| compound | symmetry | system | method | result | measured |
|---|---|---|---|---|---|
| Ga8P3As5 | #160 | - | GGA-PBEsol | hole effective mass (harmonic mean over directions) 0.140 m0 | - |
| BaPbPI | #25 | at 1.5 gigapascals | HSE06 | calculated band-gap energy 0.5 eV | - |
| B2 NiZn | - | - | GGA-PBEsol | density ρ 8.995 g/cm³; ⟨dNN⟩ 2.459 angstrom; lattice parameter a 2.840 angstrom; mean distance between the nickel site and the 8 closest atoms 2.459 angstrom | a = 2.908 Å (β, B2) |
| calcite-type NiCO3 | - | - | LDA+U | average volume per atom 8 Å³ per atom | volume = 9.05 Å³/atom (diffraction) |